Computed values

According to r2SCAN+rVV10, orthorhombic Cs$_{2}$CdTe$_{2}$ [Ibam, #72] has a magnetic moment of 0.00 μB per atom.
At the hybrid DFT (HSE06) level, cubic MgBe$_{7}$Te$_{8}$ [F$\bar{4}$3m, #216] shows a theoretical band gap of 2.73 eV.
At the PBEsol, for the best-conducting or the mean polarisation level, cubic RhPdBe$_{2}$ [Fm$\bar{3}$m, #225] (wavelength: 633, thickness: 10) (remark: above a zero of ε1 at 5.44 eV that is too damped to count) shows an energy of the lowest plasmon for the best-conducting or the mean polarisation of 22.40 eV.
According to r2SCAN+rVV10, the (110) sulvanite-type Cu$_{3}$TaTe$_{4}$ surface has a surface energy of 0.71 J/m².
According to hybrid DFT (HSE06), rhombohedral CuSc$_{2}$AsSe$_{2}$ [R3m, #160] has a volume of 21.0 Å³ per atom.
According to DFT (r2SCAN), the (201) surface of HfTiN [Cmmm] has a surface energy of 2.32 J/m².
At the r2SCAN+U level, rhombohedral NiPtO$_{3}$ [R3c, #161] shows a magnetic moment of 0.00 μB per atom.
At the Boltzmann equation in PET-MAD, on a structure that the potential relaxed and DFT didn't level, orthorhombic MgTa$_{2}$O$_{4}$ [Pnnm, #58] (temperature: 300) shows a mean lattice thermal conductivity at 300 K by the Boltzmann equation in a learned potential of 38.77 W/(m K), a lattice thermal conductivity in its best direction at 300 K by the Boltzmann equation in a learned potential of 56.06 W/(m K), a lattice thermal conductivity in its worst direction at 300 K by the Boltzmann equation in a learned potential of 10.77 W/(m K), a ratio of the best direction's lattice thermal conductivity to the worst's at 300 K by the Boltzmann equation in a learned potential of 5.20, a mean lattice thermal conductivity with one isotope of each element at 300 K by the Boltzmann equation in a learned potential of 39.06 W/(m K) and a mean width of the phonons, as a share of their frequency, at 300 K by the Boltzmann equation in a learned potential of 0.66 %.
At the r2SCAN+rVV10 level, triclinic NaAgCd$_{2}$B$_{2}$S$_{6}$ [P1, #1] shows a density of 3.99 g/cm³ and a cohesive energy of 3.81 eV/atom.
At the DFT (PBEsol) level, trigonal Mn$_{3}$FeBi$_{4}$ [P$\bar{3}$m1, #164] shows a phonon-limited resistivity at 300 K along the best direction of 21.23 μΩ cm, a mean spin polarisation of a current that phonons alone scatter of 84 %, a size of the mean spin polarisation of a current that phonons alone scatter of 84 % and a largest spin polarisation along any direction of a current that phonons alone scatter of 90 %.
At the HSE06 with independent particles level, tetragonal ZnSi$_{2}$As$_{2}$Te$_{2}$ [P$\bar{4}$2$_{1}$m, #113] (wavelength: 193) shows an absorption coefficient at 193 nm on HSE06's bands of 171.02 per μm and an electronic permittivity by independent particles on HSE06's bands of 10.00.
According to hybrid DFT (HSE06), β-NaFeO2-type ZnGeN$_{2}$ has a volume of 11.4 Å³ per atom. When it is measured, the volume is 11.40 Å³/atom (diffraction).
According to DFT (r2SCAN), trigonal AcZrNbO$_{6}$ [P$\bar{3}$1c, #163] has a bulk modulus of 132 GPa.
According to DFT (r2SCAN), orthorhombic Li$_{2}$Ge$_{2}$O$_{5}$ [Imm2, #44] has a shear modulus of 34 GPa and a Young's modulus of 86 GPa.
According to r2SCAN+U+rVV10, the (301) tetragonal WOF$_{4}$ surface [I4/m, #87] has a surface energy of 0.09 J/m².
At the r2SCAN+rVV10 level, YAg3Se3 [P-1] shows a density of 6.52 g/cm³ and a cohesive energy of 3.95 eV/atom.
At the DFT (r2SCAN) level, hexagonal CaYIr$_{4}$ [P6$_{3}$mc, #186] shows a density of 14.01 g/cm³, an energy above competing phases of -10 meV/atom, a cohesive energy of 6.49 eV/atom and a states at Fermi level of 0.61 per eV per atom.
At the DFT (r2SCAN) level, rhombohedral TmCuO$_{2}$ [R$\bar{3}$m, #166] (remark: 4f moments left out) shows a magnetic moment of 0.00 μB per atom.
According to AMSET without the carriers' screening of phonons (r2SCAN's bands fitted to HSE06's, with spin-orbit coupling), orthorhombic ordered Sn$_{0.5}$Ge$_{0.5}$Se$_{0.5}$S$_{0.5}$ [Pmc2$_{1}$, #26] has a share of polar phonons in the pure crystal's scattering of electrons at 900 K of 93 %, a ratio of the best axis's peak power factor with electrons at 900 K by AMSET to the worst axis's at that doping of 1.5, a peak power factor with electrons at 900 K by AMSET along the best axis of 25.0 μW/(cm K²), a conductivity with 10¹⁹ electrons per cm³ at 900 K by AMSET of 31 S/cm and a mobility with 10¹⁹ electrons per cm³ at 900 K by AMSET of 19 cm²/(V s).
At the Boltzmann equation in r2SCAN+U level, monoclinic PbCu$_{2}$O$_{2}$ [C2/c, #15] (temperature: 300) shows a mean lattice thermal conductivity in r2SCAN+U at 300 K of 2.68 W/(m K), a lattice thermal conductivity in its worst direction at 300 K by the Boltzmann equation in r2SCAN+U of 2.35 W/(m K), a ratio of the best direction's lattice thermal conductivity to the worst's at 300 K by the Boltzmann equation in r2SCAN+U of 1.36, a mean width of the phonons, as a share of their frequency, at 300 K by the Boltzmann equation in r2SCAN+U of 2.40 % and a share of the lattice thermal conductivity that is tunnelling between modes at 300 K by the Boltzmann equation in r2SCAN+U of 6.00 %.
According to DFT (r2SCAN), HgNb2O6 [Pbcn] has a volume of 12.9 Å³ per atom.
According to r2SCAN+rVV10, the (121) orthorhombic OF$_{2}$ surface [Imm2, #44] has a surface energy of 0.09 J/m².
At the r2SCAN+U level, GdTiMoO6 [Pmc21] shows a lowest optical vibration at Γ of 38 cm⁻¹.
At the DFT (r2SCAN) level, tetragonal Li$_{2}$CuTaSe$_{4}$ [P$\bar{4}$2m, #111] (temperature: 300) shows a lattice thermal conductivity in its best direction at 300 K by the Boltzmann equation in r2SCAN of 7.25 W/(m K), a mean lattice thermal conductivity with one isotope of each element at 300 K by the Boltzmann equation in r2SCAN of 4.06 W/(m K), a share of the heat-carrying phonons' scattering that is by four-phonon collisions at 300 K by the Boltzmann equation in r2SCAN of 27.6 %, a free path beyond which half of the heat is carried at 300 K by the Boltzmann equation in r2SCAN of 66.1 nm, a lattice thermal conductivity along a at 300 K by the Boltzmann equation in r2SCAN of 2.38 W/(m K) and a lattice thermal conductivity along b at 300 K by the Boltzmann equation in r2SCAN of 2.38 W/(m K).